Computed values

- Co2NbIn (Fm-3m): DFT (r2SCAN) maximum local magnetic moment 1.23 μ_B, saturation magnetisation μ_0M_s 0.40 T, magnitude of the spin polarization at the Fermi level 95 %, energetic preference for ferromagnetism over the lowest-lying alternative ordering 29 meV per magnetic atom
- AgZn3GaS5 (P1, #1): DFT (r2SCAN) shallow-donor binding energy in the hydrogenic effective-mass approximation 38.6 meV, hydrogenic donor radius 21.5 Å, ε_static (point-charge screening) 8.7
- Hf3Pt (Pm-3n, #223), (321) slab: DFT (r2SCAN) specific surface energy 1.9 J/m²
- copper(I) perrhenate (Cmcm, #63): r2SCAN+U bulk modulus K 29 GPa; vs experiment: CuReO4 (I41cd): bulk modulus = 26 GPa (295 K, synchrotron X-ray diffraction in a diamond anvil cell with helium)
- LiBi3O3SIF (P21/m, #11): r2SCAN+rVV10 calculated density 7.71 g/cm^3, decomposition energy (negative if stable) 49 meV atom⁻¹, E_coh 3.80 eV atom⁻¹
- Li3Ag5Cd8In8S24 (P2), neutral Ag vacancy: DFT (r2SCAN) total magnetic moment change ΔM upon vacancy formation 0.00 μ_B
- Na11AgBiNb3O16 (Cm, #8): r2SCANh magnetic moment 0.0 μ_B/atom
- Zr2CuZn2Al (C2/m, #12): DFT-PBEsol volume per atom 16 A^3/atom
- TiGe2 (Cmcm), (021) surface: DFT (r2SCAN) specific surface energy 1.1 J/m²
- ZnBeO2 (Pna21, #33): DFT (r2SCAN) energy separation to the next conduction band at the CBM 3.62 eV, minimum splitting between the top two valence bands near the VBM 0.01 eV, minimum eigenvalue of the hole effective-mass tensor 1.45 mₑ, maximum eigenvalue of the hole effective-mass tensor 3.76 mₑ, splitting between the spin-up and spin-down valence band maxima 0.00 eV, energy separation between the highest and second-highest valence bands at the VBM k-point 0.05 eV
- CrTi(BO3)2 (R-3, #148): r2SCAN+U volume per atom 9 A^3/atom
- Ti7N8 (P-3m1): DFT (r2SCAN) calculated density 5.17 g/cm^3, E_coh 6.42 eV atom⁻¹, D(EF) 0.37 per eV per atom
- RbCdBO3 (P213): hybrid DFT (HSE06) calculated minimum direct band gap 3.55 eV
- calcium tellurate (Pbcn, #60): DFT (r2SCAN) electronic part of the relative permittivity at the r²SCAN level 3.26
- NaSc6HfTa2C6F6 (C2/m): DFT (r2SCAN) bulk modulus K 77 GPa
- Sc3Hf2TiC4 (C2/m, #12): DFT (r2SCAN) bulk modulus K 125 GPa
- Tm2Ru2Sn (Fdd2, #43): DFT (r2SCAN) calculated density 10.70 g/cm^3, decomposition energy (negative if stable) 145 meV atom⁻¹, D(EF) 0.74 per eV per atom
- Mo19N27 (P31m, #157): DFT (r2SCAN) magnetic moment 0.0 μ_B/atom
- Zr3Ir2Au3Cd (Cm, #8): DFT (r2SCAN) formation energy -0.6 eV atom⁻¹
- ordered Cs2Li2CuGaSe2.5S1.5 (C2, #5): HSEsol calculated bandgap energy 2.8 eV
- La2ZrTe4Se (Pnma, #62): r2SCAN+rVV10 formation energy -1.7 eV atom⁻¹
- GeNb2Te2Se2 (P21/c, #14): hybrid DFT (HSE06) calculated minimum direct band gap 0.48 eV, calculated electronic band gap Eg with SOC included 0.17 eV
- Lu2PtGe (P21/m, #11): DFT (r2SCAN) formation energy -1.2 eV atom⁻¹
- V3C2As2 (P63/mmc, #194): DFT (r2SCAN) magnetic moment 0.0 μ_B/atom